Within r2SCAN meta-GGA, FeB [Cmcm] (+2.25% shear strain between [100] and [001]) is found to have a D(E) averaged from about 0.2 eV below to about 0.2 eV above E$_{F}$ of 0.470 states/eV per atom, a mean Fermi speed of 3.865 10⁵ m/s, a spin polarisation near the Fermi level of -48.57 %, a largest on-site spin moment of 2.046 μB, a strain energy of 2.699 meV per atom and a stress in shear of 4.724 GPa. Measurements on unstrained FeB (Pnma) find an ordered moment of 1.1 μB (for Fe, 4 K, magnetisation).
lithium strontium orthosilicate [I$\bar{4}$2m] was studied in PBEsol+D3, where its calculated lowest direct band-gap energy E$_{dir}$ equals 5.644 eV.
Within rVV10, Ga$_{2}$TeS [P6$_{3}$mc] (remark: without LO-TO splitting) is found to have an ω$_{max}$(Γ) of 286 cm^-1.
Within r2SCAN meta-GGA, Ti4CdAg [P4/mmm] is found to have a room-temperature resistivity of 45.7 micro-ohm cm.
Within DFT (PBEsol), Li$_{2}$BaS$_{2}$ [P$\bar{3}$m1] is found to have an average volume per atom of 22.1 A^3/atom.
Within PET-MAD-S 1.6 (machine-learned potential), In$_{2}$Ga$_{2}$P$_{3}$Sb [Amm2] is found to have an average volume per atom of 25.0 A^3/atom.
MgZnSe2 [R3m] was studied in r2SCAN meta-GGA, where its calculated lowest direct band-gap energy E$_{dir}$ equals 2.231 eV.
Within DFT (PBEsol), antiperovskite La$_{3}$AlC is found to have a crystal density of 5.598 g/cc, a nearest-neighbor distance averaged over all atoms of 2.779 Å, an a-axis length of 5.132 Å and a mean distance d$_{avg}$ of the 2 nearest atoms from the La site of 2.566 Å.
Within DFT-LDA, PbSi4C5 [Imm2] is found to have a calculated bandgap of 0.77 eV.
Ge$_{5}$Si$_{3}$C$_{6}$ [Cm] was studied in r2SCAN meta-GGA, where its average volume per atom equals 12.8 A^3/atom.
Within vdW-DF-C09, 8H-zinc sulphide [P6$_{3}$mc] ((11$\bar{2}$0) in-plane biaxial strain of -0.8%) is found to have a strain energy of 0.929 meV per atom and a mean in-plane normal stress in the tension-positive convention of -0.914 GPa.
CdHgZn2S4 [I-42m] was studied in DD-r2SCANH, where its calculated bandgap equals 2.38 eV.
CdCu$_{4}$ [I4/m] was studied in r2SCAN+SOC (remark: doubtful: it includes the strain energy of another functional's geometry), where its formation energy from the elements equals 0.06 eV atom⁻¹.
Ta$_{8}$In [I4/mmm] was studied in PET-OMat-S (machine-learned potential), where its formation energy from the elements equals 0.04 eV atom⁻¹.
Cd$_{2}$HgSe$_{3}$ [Cc] ((001) in-plane biaxial strain of +0.75%) was studied in TPSS, where its calculated bandgap equals 0.18 eV.
Al2SSeTe [Cm] was studied in r2SCAN meta-GGA, where its calculated lowest direct band-gap energy E$_{dir}$ equals 1.714 eV.